Computed values

When Co3Ge2 in P-6m2 is calculated with DFT-LDA, the total magnetic moment per atom is 0.22 Bohr magnetons per atom.

We ran MS2 on ordered WSe₁.₅Te₀.₅ in P3m1 and found that its electron band mass is 0.45 m_0.

When Ti₂HfC₃ in C2/m is calculated with DFT-LDA, the density of electronic states g(E) within roughly 0.4 eV on either side of the Fermi level is 0.168 states/eV per atom.

We ran GGA-PBEsol on Mg3CdS4 in P-43m (remark: without LO-TO splitting) and found that its highest Γ-point phonon frequency is 340 1/cm.

Experiment gives CoAs2 (P21/c) a volume of 15.42 Å³/atom (diffraction). We ran optB88-vdW on clinosafflorite (CoAs₂) and found that its V/N is 16.1 A^3/atom.

We ran rigid-ion Morse (force field) on Zn₂Mg₅O₇ in R3̄m (-2.25% [112̄0] uniaxial strain, lateral dimensions fixed) and found that its ΔE vs. the undeformed cell is 4.962 meV per atom and its longitudinal stress in uniaxial tension (+) or compression (−) is -7.728 GPa.

We ran MACE-MPA-0+D3(BJ) (machine-learned potential) on PbSiCl6 in C2 and found that its V/N is 29.1 A^3/atom.

When cubic Laves phase Pd₂Ca is calculated with PET-OMat-S (machine-learned potential) (remark: without LO-TO splitting), the highest Γ-point phonon frequency is 238 1/cm.

When SnGe2O3 in P4/mmm is calculated with r²SCAN+rVV10, the density of electronic states g(E) within roughly 0.4 eV on either side of the Fermi level is 0.241 states/eV per atom.

Experiment gives unstrained LaB6 (CaB6 type, Pm-3m) a bulk modulus of 164 GPa. When LaB₆ in Pm3̄m (constrained to the YB₆ lattice) is calculated with SevenNet-l3i5 (machine-learned potential), the bulk modulus B_0 is 204 GPa.

Measurements on Au (Fm-3m) find a volume of 16.88 Å³/atom (293 K, diffraction). We ran TPSS on fcc Au and found that its V/N is 17.5 A^3/atom.

When Au₃CsSe₂ in P3̄m1 is calculated with GGA-PBEsol, the softest optical mode frequency at q = 0 (negative if unstable) is 35.48 1/cm, the mean high-frequency relative permittivity is 6.808 and the directionally averaged long-wavelength refractive index is 2.609.